[r2SCAN] BaAu3Si [R3m]: E_form = -0.61 eV/atom
[r2SCAN] CaTiVIr2 [I-4m2]: E_form = -0.64 eV/atom
[r2SCAN] MgBeGeO4 [I-4]: E_form = -2.47 eV/atom
[r2SCAN] Ca2Ag4In5 [Immm]: E_form = -0.28 eV/atom
[r²SCAN+U] V4O7F5 [P1]: E_form = -2.56 eV/atom
[r2SCAN] Li2ScAsSe4 [P2/m]: E_form = -1.20 eV/atom
[r2SCAN] ZrCuAu2Zn2 [P-3m1]: E_form = -0.32 eV/atom
[r²SCAN+U] Ni5VO4(BO3)2 [Pmc21]: E_form = -1.84 eV/atom
[r²SCAN+rVV10] CsInSb [C2/m]: E_form = -0.55 eV/atom
[r2SCAN] Ca3NiPd6Pt2 [R-3m]: E_form = -0.53 eV/atom
[r2SCAN] Sr2In2Sn [C2/m]: E_form = -0.59 eV/atom
[r²SCAN+U] Li2Ni3TeO8 [C2/m]: E_form = -1.44 eV/atom
[r2SCAN] Mg3Pt2Al [Fd-3m]: E_form = -0.85 eV/atom
[r2SCAN] V7W6 [R-3m]: E_form = 0.02 eV/atom
[r2SCAN] YSc2GaO [P4/mmm]: E_form = -1.58 eV/atom
[r2SCAN] NaPu2F6 [I4/mmm]: E_form = -3.74 eV/atom
[r²SCAN+rVV10] Ca4BiSbS [Cmcm]: E_form = -1.44 eV/atom
[r²SCAN+rVV10] Na2SrHgBr6 [R3]: E_form = -1.55 eV/atom
[r2SCAN] Cs4PbF6 [R-3c]: E_form = -2.78 eV/atom
[r2SCAN] LaZn2 [Imma]: E_form = -0.40 eV/atom [experimental value: formation enthalpy -101 kJ/mol (give or take 0.061, at 298 K, by solution calorimetry in tin)]
[r2SCAN] Li3SrCuN2 [I41md]: E_form = -0.49 eV/atom
[r²SCAN+U] Li3CuFe2O6 [C2/m]: E_form = -1.70 eV/atom
[r2SCAN] Ni2PtGe [I4/mcm]: E_form = -0.28 eV/atom
[r2SCAN] Pd3PtAu6 [P21/m]: E_form = -0.07 eV/atom